{"formula": "Bi4O7", "sg": "P-1", "xc": "r2SCAN+rVV10", "volume [Å³/atom]": 15, "observed": "volume = 15.47 Å³/atom (diffraction)"}
{"formula": "rhombohedral DyOF", "xc": "HSE06+D3", "volume [Å³/atom]": 13}